First-principles data

Calculations on the Hf-Al compound HfAl (Cmcm) (on the lattice of HfNi) with DFT (LDA) yield a near-Fermi-level density of states (DOS, window half-width ≈ 0.2 eV) of 0.572 states/eV per atom and an average band velocity magnitude at E_F of 4.771 10⁵ m/s. Calculations on the Cr-Al compound Cr₅Al (P4/mmm) with r²SCAN+SOC (remark: doubtful) yield a near-Fermi-level density of states (DOS, window half-width ≈ 0.2 eV) of 0.165 states/eV per atom, a maximum local spin moment of 2.787 Bohr magnetons and a magnitude of the largest atomic orbital magnetic moment of 0.011 Bohr magnetons. With DFT-HSE06, we obtain for the Nb-Rh-Zn compound NbRh₂Zn (P4/mmm) a near-Fermi-level density of states (DOS, window half-width ≈ 0.2 eV) of 0.674 states/eV per atom and an average band velocity magnitude at E_F of 4.829 10⁵ m/s. Calculations on the W-Ru-Al compound WRu₃Al₂ (P4/mmm) (+1% biaxial strain in the (100) plane) with vdW-DF3-opt1 yield a near-Fermi-level density of states (DOS, window half-width ≈ 0.2 eV) of 0.547 states/eV per atom. Calculations on V₄Mo₂N₃ (vanadium molybdenum nitride) (C2) with PBEsol+SOC yield a near-Fermi-level density of states (DOS, window half-width ≈ 0.2 eV) of 0.798 states/eV per atom. With DFT-HSE06, we obtain for the V-Ir compound VIr₃ (P6₃/mmc) (remark: doubtful) a near-Fermi-level density of states (DOS, window half-width ≈ 0.2 eV) of 0.301 states/eV per atom. Calculations on hexagonal Mn3Ge (P63/mmc) with r²SCAN-L yield a near-Fermi-level density of states (DOS, window half-width ≈ 0.2 eV) of 0.589 states/eV per atom, a spin polarization ratio near the Fermi energy of -18.02 % and a maximum local spin moment of 3.231 Bohr magnetons. Measurements on it find an ordered moment of 2.2 μB (hexagonal, breathing kagome, for Mn, 10 K, polarized neutron diffraction). Calculations on TiN (titanium nitride) (P6̄2m) with DFT-PBEsol yield a near-Fermi-level density of states (DOS, window half-width ≈ 0.2 eV) of 0.857 states/eV per atom, an isotropically averaged Drude plasma energy of 3.838 eV, an ab-plane unscreened plasma frequency of 2.986 eV, a bare c-axis plasma frequency ω_p,c of 5.134 eV, an orientation-averaged ρλ product of 8.937 10⁻¹⁶ Ω m² and a basal-plane ρλ of 14.61 10⁻¹⁶ Ω m². In experiments on TiN (Fm-3m), the plasma energy is 7 eV.